DFT results

| formula | symmetry | system | functional | remark | top optical phonon [cm-1] | experimental value |
|---|---|---|---|---|---|---|
| C15 HfMo$_{2}$ | - | - | r2SCAN | without LO-TO splitting | 334 | - |
| Mg$_{3}$S$_{2}$Se | P-3m1 | +2% (11-20) biaxial strain | LDA | without LO-TO splitting | 363 | - |
| ThBi2 | P4/nmm | at 2 GPa | PET-OMat-S (machine-learned potential) | without LO-TO splitting | 115 | - |
| FeNi2Cu | R3m | - | EAM (force field) | without LO-TO splitting | 299 | - |
| NbTaSi2 | Pmmm | - | PET-OMat-S (machine-learned potential) | without LO-TO splitting | 383 | - |
| NaTl-type LiCd | Fd-3m | - | PBEsol | without LO-TO splitting | 335 | - |
| tantalum pentoxide (Ta$_{2}$O$_{5}$) | C2/m | - | PBE | without LO-TO splitting | 963 | - |
| HfZrTa2O8 | Pm | - | MACE-MPA-0 (machine-learned potential) | without LO-TO splitting | 583 | - |
| Ga$_{2}$Hf$_{3}$C$_{4}$P | R3m | - | PET-MAD-S 1.6 (machine-learned potential) | without LO-TO splitting | 771 | - |
| HgZnSb | P4/nmm | - | PBE | without LO-TO splitting | 172 | - |
| La$_{2}$RuAlO$_{6}$ | P4/mmm | - | CHGNet 0.3.0 (machine-learned potential) | without LO-TO splitting | 789 | - |
| α-magnesium antimonide | - | - | LAK | without LO-TO splitting | 249 | - |
| PdNiSn$_{2}$ | P-3m1 | - | PBEsol | without LO-TO splitting | 234 | - |
| VSn$_{3}$S$_{7}$Te | R3m | - | SevenNet-0 (machine-learned potential) | without LO-TO splitting | 277 | - |
| tin telluride (SnTe) | R-3m | with the lattice vectors of GeTe | PET-OMat-S (machine-learned potential) | without LO-TO splitting | 84 | unstrained SnTe (rock salt, Fm-3m): zone-centre TO phonon 3.2 meV (4 K) |
| ordered Al$_{0.25}$In$_{0.75}$P | P-43m | uniaxially strained by +2% along [110] | r2SCAN | without LO-TO splitting | 394 | - |
| ScNiO3 | R3 | - | PET-OMat-S (machine-learned potential) | without LO-TO splitting | 575 | - |
| CaMg$_{2}$PBi | P3m1 | - | PET-OMat-S+D3(BJ) (machine-learned potential) | without LO-TO splitting | 308 | - |
| ordered Ga$_{0.5}$Al$_{0.5}$As$_{0.5}$Sb$_{0.5}$ | R3m | -1% (0001) biaxial strain | PBE | without LO-TO splitting | 321 | - |
| wurtzite lithium fluoride | - | +2% (11-20) biaxial strain | PBEsol | without LO-TO splitting | 529 | unstrained LiF (Fm-3m): highest zone-centre phonon 305.2 cm⁻¹ |
| lithium bismuthate (LiBiO$_{3}$) | R-3c | with the lattice vectors of LiNbO$_{3}$ | PBE | without LO-TO splitting | 731 | - |
| BaSrTiSnO$_{6}$ | Pmmm | - | PBE | without LO-TO splitting | 728 | - |
| Tl2ZnTiS4 | C2/m | - | PET-MAD-S 1.6 (machine-learned potential) | without LO-TO splitting | 318 | - |
| ordered InSb$_{0.25}$As$_{0.75}$ | P-43m | +2% (001) biaxial strain | MACE-MPA-0 (machine-learned potential) | without LO-TO splitting | 195 | - |